- KZrF5 (Immm), -0.5% biaxial strain in the (001) plane: LDA volume 18 Å³ per atom [observed: unstrained KZrF5 (P-1): volume 13.64 Å³/atom (293 K, diffraction)]
- MgTiO3 (Cmcm): r2SCAN volume 10 Å³ per atom [observed: MgTiO3 (R-3): volume 10.25 Å³/atom (diffraction)]
- SrBeSbH (P3m1): r2SCAN volume 19 Å³ per atom
- B2NP (P-4m2): PBEsol volume 9 Å³ per atom
- CuPt3Al8 (Pm-3m): OFR2 volume 17 Å³ per atom
- ZnTl2SnAs4 (I-42m): PET-OMat-S (machine-learned potential) volume 29 Å³ per atom
- Ba2LaNbO6 (C2/m), +2% strain applied along the [100] axis: LC-ωPBE volume 16 Å³ per atom [observed: unstrained Ba2LaNbO6 (C2/m): volume 15.61 Å³/atom (300 K, diffraction)]
- BaCuSb (P-6m2): PBEsol volume 28 Å³ per atom
- wurtzite MgTe (P63mc): r2SCAN volume 34 Å³ per atom [observed: volume 32.42 Å³/atom (diffraction)]
- Hg3Zn3Se2S2Te2 (Cm): PBEsol volume 26 Å³ per atom
- Zn2Cd2SSeTe2 (Fmm2): HSE06 volume 28 Å³ per atom
- Ba2Cu3S5 (Cmmm), +2% isotropic strain within the (001) plane: PBEsol volume 24 Å³ per atom
- AlN (F-43m), -3% uniaxial strain along [110]: r2SCAN volume 10 Å³ per atom [observed: unstrained AlN (P63mc): volume 10.43 Å³/atom (diffraction)]
- Sr3Cu2Mg2P4 (P-3m1): HSE06 volume 22 Å³ per atom
- TaVGa (Imma): r²SCAN+SOC volume 15 Å³ per atom
- Ca2Al3InO8 (Pm): LDA volume 11 Å³ per atom
- Sc3Se2S (Immm), -1% strain applied along the [001] axis: PBEsol volume 19 Å³ per atom
- GaPbIO6 (P312): SCAN volume 14 Å³ per atom
- Sr2CN2F2 (P-3m1), -1% strain applied along the [1-100] axis: optB88-vdW volume 17 Å³ per atom
- Hf2S2SeTe (P3m1): rVV10 volume 25 Å³ per atom
- ZrPd2In (Fm-3m): HISS volume 18 Å³ per atom
- PbHgS2 (P3m1): PBEsol volume 29 Å³ per atom
- Mo3S3Se2Te (P3m1), -0.8% strain applied along the [1-100] axis: HSE06+D3(BJ) volume 18 Å³ per atom
- Ba2MgH6 (P-3m1): TM volume 14 Å³ per atom
- Zn2GeO4 (I-42m): AM05 volume 13 Å³ per atom [observed: Zn2GeO4 (R-3): volume 13.41 Å³/atom (diffraction)]
- W2IrRu (P4/mmm): r2SCAN volume 15 Å³ per atom
- Sc2Te (I4/mmm), -3% isotropic strain within the (001) plane: r²SCAN+SOC volume 22 Å³ per atom
- ScRhNiHg (F-43m): vdW-DF-cx volume 16 Å³ per atom
- HfTa3Pt8 (Immm): PBEsol volume 16 Å³ per atom
- TaZnAl2 (I-4m2): r2SCAN volume 15 Å³ per atom
- GaNbO4 (I41md): PET-MAD-S 1.6 (machine-learned potential) volume 11 Å³ per atom [observed: GaNbO4 (C2): volume 12.59 Å³/atom (diffraction)]
- NiAl4Ga (P4/mmm): PBEsol volume 16 Å³ per atom